compound & symmetry & system & method & remark & result & measured \\
\hline
MgZn2S2Se & P3m1, No. 156 & -1.5% biaxial strain in the (0001) plane & GW (G₀W₀@PBEsol) & - & calculated smallest direct gap 2.581 eV & - \\
Li2Zn2GaSb & R3m & - & PBE & - & density of states within about 0.2 eV of the Fermi level 0.273 states/eV per atom & - \\
ScPS4 & I-4, No. 82 & - & PET-OMAD-S+D3(BJ) (machine-learned potential) & - & volume 20.1 Å³ per atom & - \\
BaCu2SnSe4 & Ama2 & -2% biaxial strain in the (001) plane & PBE & - & lattice constant a 11.00 Å; lattice constant b 11.22 Å; lattice constant c 6.942 Å; density 5.416 g/cm³; mean distance to the nearest neighbour 2.585 Å; shortest distance from Sn to its first shell of neighbours 2.592 Å & BaCu2SnSe4 (Ama2): a = 11.101 Å (single crystal, 296 K, single-crystal X-ray diffraction, on the paper's own axes); unstrained BaCu2SnSe4 (orthorhombic, Ama2): density 5.501 g/cm³ (calculated from X-ray cell) \\
BaLaAl2Ge2 & Pmm2 & - & LDA & doubtful: it includes the strain energy of another functional's geometry & energy of formation -0.57 eV per atom & - \\
BaCaPd2Si2 & Pmm2 & - & PBEsol & - & energy of formation -0.62 eV per atom & - \\
WCrSe4 & P-6m2, No. 187 & - & rev-vdW-DF2 & - & hole mass (harmonic mean over directions) 1.427 m_e; shear modulus (Hill average) 35.17 GPa; Young's modulus (Hill average) 85.18 GPa; elastic constant C11 178.8 GPa; elastic constant C12 42.28 GPa & - \\
Ba2HfRuO6 & Fm-3m, No. 225 & - & r2SCAN & - & lattice constant a 8.161 Å; density 7.945 g/cm³; mean distance to the nearest neighbour 2.192 Å; shortest distance from Hf to its first shell of neighbours 2.070 Å; longest distance from Hf to its first shell of neighbours 2.070 Å & - \\
ZrTiSi2 & Pmn21, No. 31 & +1% biaxial strain in the (001) plane & PBE & - & lattice constant a 3.764 Å; lattice constant b 6.840 Å; lattice constant c 5.157 Å; density 4.884 g/cm³; mean distance to the nearest neighbour 2.557 Å; shortest distance from Si to its first shell of neighbours 2.457 Å & - \\
NbSe2 & - & nanosheet, +3% uniaxial strain along a shortest lattice vector & GFN1-xTB (tight binding) & - & density of states within about 0.2 eV of the Fermi level 1.232 states/eV per atom; energy relative to the unstrained cell 1.905 meV/atom; uniaxial stress, positive in tension 0.788 N/m & - \\
Co3O2F4 & Pmn21 & - & PBE & not the ground state & volume 10.6 Å³ per atom & - \\
Ba4BiSb & Cmmm, No. 65 & - & PBEsol & - & energy of formation -0.83 eV per atom & - \\
Li2TaSbO6 & R3 & +0.5% biaxial strain in the (0001) plane & LDA & - & strain normal to the (0001) plane -0.339 % & - \\
Tl2CdTiTe4 & I-42m, No. 121 & - & PET-MAD-S 1.6 (machine-learned potential) & without LO-TO splitting & top optical phonon 266 cm⁻¹ & - \\
Nb2S5 & I4/mmm, No. 139 & - & PBE & - & volume 34.7 Å³ per atom & - \\
Ti2NiZn & P4/mmm, No. 123 & - & PBE & - & density of states within about 0.2 eV of the Fermi level 1.303 states/eV per atom; mean Fermi velocity 1.934 10⁵ m/s & - \\
Pb2HfTiO6 & R3m, No. 160 & - & PBE+U & - & hole mass (harmonic mean over directions) 0.582 m_e; energy relative to the Amm2 structure -4.66 meV/atom & - \\
NaPb & P4/mmm & - & r2SCAN & - & volume 27.7 Å³ per atom & NaPb (I41/acd): volume 31.04 Å³/atom (diffraction) \\
Ga6Te2Se3S & Cm, No. 8 & - & PBE+D3(BJ) & - & volume 26.1 Å³ per atom & - \\
Al4P2AsSb & Pmm2, No. 25 & -1% uniaxial strain along [010] & PBEsol & - & lattice constant a 4.026 Å; lattice constant b 7.980 Å; lattice constant c 5.711 Å; density 3.317 g/cm³; mean distance to the nearest neighbour 2.429 Å; shortest distance from Al to its first shell of neighbours 2.398 Å & - \\
Pb2HfRuO6 & Fm-3m, No. 225 & - & MACE-MPA-0 (machine-learned potential) & - & longitudinal speed of sound in a polycrystal 5.070 km/s; transverse speed of sound in a polycrystal 2.547 km/s; elastic Debye temperature 356.7 K & - \\
CdZn2S2Se & P3m1, No. 156 & -1.2% biaxial strain in the (0001) plane & mBJ & - & hole mass (harmonic mean over directions) 0.556 m_e & - \\
ScSbSeTe2 & - & nanosheet & LAK & - & calculated band gap 1.10 eV & - \\
Be4Se3S & P-43m, No. 215 & -3% biaxial strain in the (111) plane, other dimensions held & GW (G₀W₀@PBE) & - & calculated smallest direct gap 3.414 eV & - \\
CuGaCl4 & Cmmm, No. 65 & at 4 GPa & MACE-MPA-0 (machine-learned potential) & - & volume 20.0 Å³ per atom & CuGaCl4 (P-42c) at ambient pressure: volume 24.90 Å³/atom (288 K, diffraction) \\
Sn2GeSiO8 & Cmmm & - & LDA & - & mean electron mass 0.21 electron masses & - \\
RhIr3O8 & P2/m, No. 10 & - & PBEsol & - & calculated band gap 0.00 eV & - \\
LaSi2NbO8 & I-4m2 & on the lattice of YSi2NbO8 & TASK & doubtful & mean electron mass 3.95 electron masses & - \\
Ge3Sn & P63mc, No. 186 & - & rSCAN & doubtful: it includes the strain energy of another functional's geometry & energy of formation 0.07 eV per atom & - \\
Sr2TiNbSe6 & P4/mmm & - & LAK & doubtful & density of states within about 0.2 eV of the Fermi level 0.309 states/eV per atom & - \\
Bi4S3Te3 & Cm, No. 8 & - & PET-OMat-S+D3(BJ) (machine-learned potential) & - & volume 29.4 Å³ per atom & - \\
W2MoReSe8 & P3m1, No. 156 & at 4 GPa & PBE+D3(BJ) & - & net moment 0.00 μB per atom & - \\